Computed values

r2SCAN+D3(BJ) gives H2SeO4 (space group P212121) (+1% uniaxial strain along [010]) (remark: doubtful) a hole conductivity effective mass (directional harmonic mean) of 4.422 m_0.
GGA-PBE gives a sheet of WHfTe4 (+1% biaxial strain in its plane) a work function of 5.07 eV.
PBE+D3(BJ) predicts that Zr4S3Se3Te2 (space group Pm) (on the lattice of Mo4S3Se3Te2) has an average nearest-neighbour interatomic distance of 2.568 Å and an avg. NN distance at the Zr site (6 neighbors) of 2.655 Å.
GGA-PBEsol gives CrGa2O4 (space group Fd-3m) (remark: not the ground state; doubtful) a N(E) within ~0.4 eV of EF of 0.491 states/eV per atom.
GGA-PBEsol gives Co₂Pt₃Ni (space group C2/m, no. 12) ((001)-plane biaxial strain: -1%) an average volume per atom of 12.9 Å³ per atom.
MACE-MPA-0 (machine-learned potential) predicts that HfTiSi2O8 (space group I-4m2) has a bulk modulus K of 212 GPa.
GGA-PBEsol gives MgCdZn₄O₆ (space group Cm, no. 8) a minimum first-shell distance around Zn of 1.937 Å and a longest Zn–X distance (X = first-shell neighbor) of 1.996 Å.
GGA-PBEsol gives BaSrTi₂O₆ (space group Pm, no. 6) ((001)-plane biaxial strain: +2.4%) a theoretical minimum direct energy gap of 2.280 eV. Experimentally, BaSrTi2O6 (alloy, Pm-3m) has a smallest direct gap of 3.96 eV (film, optical transmittance).
PET-MAD-S 1.6 (machine-learned potential) gives CuCo₂GaO₄ (space group C2/m, no. 12) ((100)-plane biaxial strain: +2.4%) an average volume per atom of 10.4 Å³ per atom.
PET-OMat-S (machine-learned potential) predicts that AlLuO₃ (space group P3m1, no. 156) has an average volume per atom of 12.2 Å³ per atom.
SevenNet-l3i5 (machine-learned potential) gives Mg4SnSiO8 (space group F-43m) a formation energy per atom of -2.46 eV per atom.
DFT-LDA predicts that Sb₂GaAs₃ (space group P3m1, no. 156) has an average volume per atom of 28.2 Å³ per atom.
PW91 predicts that Hf₂P (space group P-62m, no. 189) ((0001)-plane biaxial strain: +1.5%) has a N(E) within ~0.2 eV of EF of 0.816 states/eV per atom.
GGA-PBE gives LiCu₃Si₂ (space group P-3m1, no. 164) a formation energy per atom of 0.14 eV per atom.
GGA-PBEsol predicts that HfZrCN (space group R3m) has a N(E) within ~0.2 eV of EF of 0.239 states/eV per atom and a mean Fermi speed of 8.501 10⁵ m/s.
HSEsol predicts that Cd₃S₂Se (space group P3m1, no. 156) has a theoretical minimum direct energy gap of 1.717 eV.
GGA-PBE predicts that ordered Al₀.₂₅Ga₀.₇₅N (space group Pm, no. 6) has a theoretical Eg of 2.22 eV. Measurements on Al0.25Ga0.75N (alloy, P63mc) find a band gap of 3.95 eV (film, 106 nm, 300 K, spectroscopic ellipsometry).
WC predicts that Zr₂PdNi (space group P4/mmm, no. 123) has a N(E) within ~0.2 eV of EF of 1.192 states/eV per atom and a mean Fermi speed of 3.532 10⁵ m/s.
PBE+U gives Ho5Eu3MnGa3 (space group P63mc) a formation energy per atom of -0.18 eV per atom.
GW (G0W0@PBE) gives Sc₂YGaN₄ (space group Pmmm, no. 47) a theoretical minimum direct energy gap of 1.387 eV.
GGA-PBEsol predicts that Mg₃Pd₃As₄ (space group P-43m, no. 215) (keeping the Mg₃Cu₃As₄ lattice) has an average nearest-neighbour interatomic distance of 2.487 Å and an avg. NN distance at the Pd site (4 neighbors) of 2.402 Å.
WC gives Hf₂TiN₃ (space group P-3m1, no. 164) a formation energy per atom of -2.16 eV per atom.
GGA-PBEsol gives hexagonal ReB2 (space group P63/mmc) (at 3 GPa) an average volume per atom of 8.9 Å³ per atom. When ReB2 (P63/mmc) at ambient pressure is measured, the volume is 9.08 Å³/atom (diffraction).
PET-OMat-S (machine-learned potential) gives TiCoNiSi₃ (space group R3m, no. 160) ((0001)-plane biaxial strain: +2%) an average volume per atom of 14.1 Å³ per atom.
GGA-PBEsol gives Hf₂ZrTiSe₈ (space group P-42m, no. 111) a calculated density of 6.943 g/cm3, an average nearest-neighbour interatomic distance of 2.584 Å, a unit cell dimension a of 6.434 Å, a lattice parameter c of 6.516 Å and a mean first-shell distance ⟨R⟩ for the Se site of 2.628 Å.
revPBE predicts that PdPtF₆ (space group R-3, no. 148) has a N(E) within ~0.2 eV of EF of 1.179 states/eV per atom.
r²SCAN predicts that Hf2Au3Ga3 (space group Amm2) (-2.4% uniaxial strain along [001]) has a N(E) within ~0.2 eV of EF of 0.456 states/eV per atom.
GGA-PBEsol gives LiPTeO₆ (space group Imma, no. 74) (remark: without LO-TO splitting) a highest phonon wavenumber at q = 0 (without LO–TO splitting) of 1003 cm⁻¹.
PET-OMat-S (machine-learned potential) predicts that ZrSiC₂ (space group P3m1, no. 156) (remark: without LO-TO splitting) has a highest phonon wavenumber at q = 0 (without LO–TO splitting) of 831 cm⁻¹.
GFN1-xTB (tight binding) gives SnSi₅C₆ (space group P3m1, no. 156) (at 3 GPa) a CBM effective mass of 0.74 m_0.
GGA-PBE gives Sn3SiO8 (space group Cmmm) (+3% biaxial strain in the (100) plane, other dimensions held) a CBM effective mass of 0.16 m_0.
DFT-LDA predicts that HfNbC₂ (space group P4/mmm, no. 123) has a single-crystal elastic constant C13 of 114.5 GPa, a single-crystal elastic constant C33 of 705.5 GPa, a single-crystal elastic constant C44 of 190.1 GPa, a ν (Hill average) of 0.205, a longitudinal acoustic velocity (polycrystalline average) of 7.474 km/s and a polycrystalline transverse sound velocity of 4.551 km/s.